We ran r²SCAN+D3(BJ) on demicheleite-(Br) (BiSBr) (+2.25% uniaxial strain along [010]) and found that its theoretical lowest direct band-gap energy E_dir is 2.301 eV. When BiSBr (Pnma) is measured, the smallest direct gap is 2.03 eV (film, photothermal deflection spectroscopy).

When ordered Zr0.25Ti0.75O2 (space group C222) is calculated with LDA, the theoretical lowest direct band-gap energy E_dir is 2.171 eV.

We ran LDA on Ca2PbO4 (space group Pbam) and found that its theoretical lowest direct band-gap energy E_dir is 1.721 eV.

We ran HSE06 on Ga2PSb (space group P-4m2) and found that its theoretical lowest direct band-gap energy E_dir is 0.883 eV.

When TaNbO5 (space group C2/m) (-3.6% uniaxial strain along [010], other dimensions held) is calculated with HSE06@PBE, the theoretical lowest direct band-gap energy E_dir is 4.368 eV.

When brookite TiO2 (space group Pbca) (+3% biaxial strain in the (100) plane, other dimensions held) is calculated with PBEsol, the theoretical lowest direct band-gap energy E_dir is 2.553 eV. In experiments on unstrained TiO2 (brookite, Pbca), the band gap is 3.0 eV.

When ordered Ge0.5Si0.5O2 (space group Cmmm) (+1% uniaxial strain along [100]) is calculated with PW91, the theoretical lowest direct band-gap energy E_dir is 3.005 eV.

When ordered WSe1.5Te0.5 (space group P-3m1) is calculated with HSE06@PBE, the theoretical lowest direct band-gap energy E_dir is 1.422 eV.

We ran HSE06 on a two-dimensional structure of BiCl3 (+1.6% uniaxial strain in its plane, at right angles to a shortest lattice vector) and found that its theoretical lowest direct band-gap energy E_dir is 4.279 eV.

When ordered ScGa0.5Al0.5O3 (space group P-6m2) (-1.6% uniaxial strain along [0001]) is calculated with PBE, the theoretical lowest direct band-gap energy E_dir is 3.588 eV.

When Y2SnTiO6 (space group R32) is calculated with PW91, the theoretical lowest direct band-gap energy E_dir is 1.076 eV.

When w-BN (+2% biaxial strain in the (10-10) plane) is calculated with PBE, the theoretical lowest direct band-gap energy E_dir is 7.865 eV. As measured, BN (hexagonal (h-BN), P63/mmc) has a smallest direct gap of 6.45 eV (film, doped, 300 K, photocurrent excitation spectroscopy).